First-principles data

Crystal  Space group  Case  Method  Remark  Result  experiment
BaMn₂Sb₂  I4/mmm, No. 139  +1.2% [110] uniaxial strain  PBEsol  not the ground state  magnetic moment per atom 1.42 μ_B/atom  -
ordered Mg₀.₅Cd₀.₅S  P3m1, No. 156  -  HSE06@PBE  -  computed bandgap 2.85 eV  -
LaYGeI₂  -  two-dimensional crystal  PBE  doubtful  ionization potential 4.84 eV  -
BaSnO3  R32  -  HSE06@PBE  -  computed bandgap 2.53 eV  BaSnO3 (Pm-3m): band gap = 3.0 eV
ordered Si₀.₅Ge₀.₅  Imm2, No. 44  -  MACE-MPA-0 (machine-learned potential)  -  compression modulus 79 GPa  -
rock-salt lead sulfide  -  +3% strain along the [110] axis, no transverse cell relaxation  PET-OMAD-S (machine-learned potential)  -  strain energy 6.003 meV/atom; stress along the uniaxial loading direction (positive for tension) 2.429 GPa  -
SnO₂ (tin dioxide)  R32, No. 155  -  PBE0@PBE  -  computed minimum vertical band gap 4.465 eV  SnO2 (P42/mnm): band gap = 3.5 eV (n-type electrode)
Al₂SnO₅  Pnma, No. 62  -  PBEsol  -  CBM effective mass 0.36 m₀  -
PbCl₂ (lead chloride)  Fm3̄m, No. 225  +3% [110] uniaxial strain  r2SCAN  -  strain energy 2.050 meV/atom; stress along the uniaxial loading direction (positive for tension) 0.822 GPa  -
InGa₃Te₂Se₂  P3m1, No. 156  biaxially strained by -1% in the (0001) plane  r²SCAN+rVV10  -  computed bandgap 0.83 eV  -
ordered Ga₀.₅Al₁.₅O₃  R3, No. 146  applied [11̄00]–[112̄0] shear of +4.5%  PBE  -  computed minimum vertical band gap 4.509 eV  Ga0.5Al1.5O3 (alloy, R-3c): band gap = 7.88 eV (film, XPS energy-loss onset)
InAlO3  Pm-3m  -  LDA  -  atomic volume 9.6 Å3/atom  -
SnPtTe₄  P2/m, No. 10  +2.4% [010] uniaxial strain  PBEsol  -  electronic density of states near the Fermi level (within about 0.2 eV) 0.378 states/eV per atom; strain energy 3.617 meV/atom; stress along the uniaxial loading direction (positive for tension) 1.818 GPa  -
V₂CoNiSi₈  R3m, No. 160  biaxially strained by +2% in the (0001) plane  rev-vdW-DF2  -  computed bandgap 0.00 eV  -
ZrSi (zirconium monosilicide)  Cmmm, No. 65  -  PBE  -  density 5.430 g/cm³; ⟨d_NN⟩ 2.741 Å; unit-cell parameter a 3.927 Å; unit-cell parameter b 4.857 Å; lattice parameter c 3.825 Å; average nearest-neighbor distance at the 12-coordinate Zr site 2.985 Å  ZrSi (phase not stated): density = 5.56 g/cm³ (X-ray)
TiMoS₄  P6̄m2, No. 187  -1.5% strain along the [11̄00] axis, no transverse cell relaxation  optB88-vdW  doubtful  electronic density of states near the Fermi level (within about 0.2 eV) 0.167 states/eV per atom  -